Calculated properties

When Pb2SnTiO6 (lead tin titanium oxide) (P4/mmm, No. 123) is calculated with rSCAN, the calculated VBM–CBM gap is 2.18 eV. We ran LDA on a two-dimensional structure of GeSb2Te4 (in-plane εxx = εyy = +2%) (remark: doubtful: the gap is so narrow that the bands may be crossed or inverted) and found that its calculated VBM–CBM gap is 0.07 eV. When ScBN2 (P3m1, No. 156) is calculated with GW (G0W0 from PBE), the calculated VBM–CBM gap is 2.93 eV. When Pd6TlBBi (P-6, No. 174) is calculated with LDA, the calculated VBM–CBM gap is 0.00 eV. In the lab, Zn0.75Mg0.25S (alloy, P63mc) shows a band gap of 3.95 eV (film, 300 K, optical transmission). When MgZn3S4 (magnesium zinc sulfide) (Pmm2, No. 25) is calculated with LAK, the calculated VBM–CBM gap is 3.28 eV. When unstrained ZnS (6H, P63mc) is measured, the band gap is 3.84 eV. When 6H-ZnS (-4.5% equibiaxial strain in (0001), other strain components zero) is calculated with GLLB-SC, the calculated VBM–CBM gap is 3.80 eV. We ran PBE on intermetallic Cu3In5 (Pm, No. 6) (-1.5% equibiaxial strain in (001), other strain components zero) and found that its calculated VBM–CBM gap is 0.00 eV. When VPbS2 (vanadium lead sulfide) (P63/mmc, No. 194) (fixed TaPbS2 cell) is calculated with AM05, the calculated VBM–CBM gap is 0.00 eV. We ran PBE on SnCSe4 (C2, No. 5) (under 7.5 GPa pressure) and found that its calculated VBM–CBM gap is 0.00 eV. We ran r²SCAN+rVV10 on TiHfS4 (P-3m1) and found that its calculated VBM–CBM gap is 0.34 eV. We ran PBE on Sn5STe4 (I4/mmm, No. 139) (under uniaxial strain of +0.75% in the [001] direction) and found that its calculated VBM–CBM gap is 0.00 eV. We ran HSE06 on Cd3Hg3SeTe5 (P3m1, No. 156) and found that its calculated VBM–CBM gap is 0.49 eV. When Pb2HfTiO6 (lead hafnium titanium oxide) (I4/m, No. 87) is calculated with r²SCAN0, the calculated VBM–CBM gap is 4.60 eV. When ZrPbO2Se (P4mm, No. 99) (+2% equibiaxial strain in (100), other strain components zero) is calculated with PBE, the calculated VBM–CBM gap is 2.12 eV. We ran PBE on Pt2Pd2GeSi3 (Pm) (-4.5% biaxial strain in the (001) plane) and found that its calculated VBM–CBM gap is 0.00 eV. When B2 OsHf is calculated with rSCAN, the calculated VBM–CBM gap is 0.00 eV.